SrS4 (space group C2) by DFT-r2SCAN => average volume per atom 27.0 Å³/atom
CaSnSb2Br4 (space group P21/m) by r2SCAN+rVV10 => average electron effective mass 0.42 m0
CsRb2I6Br (space group Cm) by DFT-HSE06 => calculated minimum vertical gap between the valence and conduction bands 2.52 eV
Li2OsIr4Zn (space group P-6m2) by DFT-r2SCAN => density 15.60 g cm⁻³, decomposition energy ΔE_d (compound minus competing phases) 116 meV per atom, cohesion energy 5.27 eV/atom, total density of states (TDOS) at E_F 0.77 per eV per atom
Mo4Ni3Al5B4 (space group I-4m2) by DFT-r2SCAN => compression modulus 216 GPa
ZrIBr (space group Pnma) by DFT-HSE06 => calculated VBM–CBM gap 0.90 eV
NaSrAs (space group Pnma) by r2SCAN+rVV10 => average volume per atom 26.8 Å³/atom [measured: NaSrAs (P-62m): volume = 27.04 Å³/atom (diffraction)]
Y2CuSi3 (space group P6/mmm) by r2SCAN, for the best-conducting or the mean polarisation (remark: above a zero of ε1 at 0.85 eV that is too damped to count) => first plasmon energy E_p (best-conducting or mean polarisation) 15.67 eV
LiNb2Se4 (space group Pnnm) by isotropic Eliashberg theory in r2SCAN => superconducting transition temperature from isotropic Eliashberg theory 9.0 K
RbLuHfO4 (space group P2/m) by r2SCAN+rVV10 => E_form -3.35 eV/atom
UTiV2O10 (space group Fddd) by DFT-r2SCAN => calculated minimum vertical gap between the valence and conduction bands 2.09 eV
SrPtSbH (space group P3m1) by DFT-r2SCAN => average volume per atom 20.8 Å³/atom
PbF3 (space group R-3) by DFT-r2SCAN => E_form -2.28 eV/atom
Zr5Ir3S (space group P63/mcm) by DFT-r2SCAN => calculated VBM–CBM gap 0.00 eV
Tl4Al3Ge3O12I (space group P-43n) by DFT-r2SCAN => E_form -2.00 eV/atom
SrBi2O4 (space group C2/m) by DFT-PBEsol => net magnetic moment μ 0.00 μ_B/atom
Nd2Ti4O11 (space group C2/c) by DFT-r2SCAN => density 5.22 g cm⁻³, decomposition energy ΔE_d (compound minus competing phases) -7 meV per atom
SrNiSn2 (space group Cmcm) by DFT-r2SCAN => average volume per atom 24.4 Å³/atom
MgMn2As2 (space group P-3m1) by DFT-HSE06 => calculated VBM–CBM gap 1.59 eV
CaGa2F6 (space group P21/c) by DFT-r2SCAN => net magnetic moment μ 0.00 μ_B/atom
Sc2PtAu (space group P4/mmm) by DFT-r2SCAN => E_form -1.08 eV/atom
Nb12Ge3Sb (space group Fm-3) by r2SCAN with the coupling to phonons => linear specific heat coefficient at the r2SCAN level 125.13 mJ/(mol K²)
LiZnAs (space group P4/nmm) by DFT-r2SCAN => optical dielectric constant calculated with r2SCAN 10.20
Li2PdAl (space group F-43m) by r2SCAN, for the best-conducting or the mean polarisation => first plasmon energy E_p (best-conducting or mean polarisation) 7.42 eV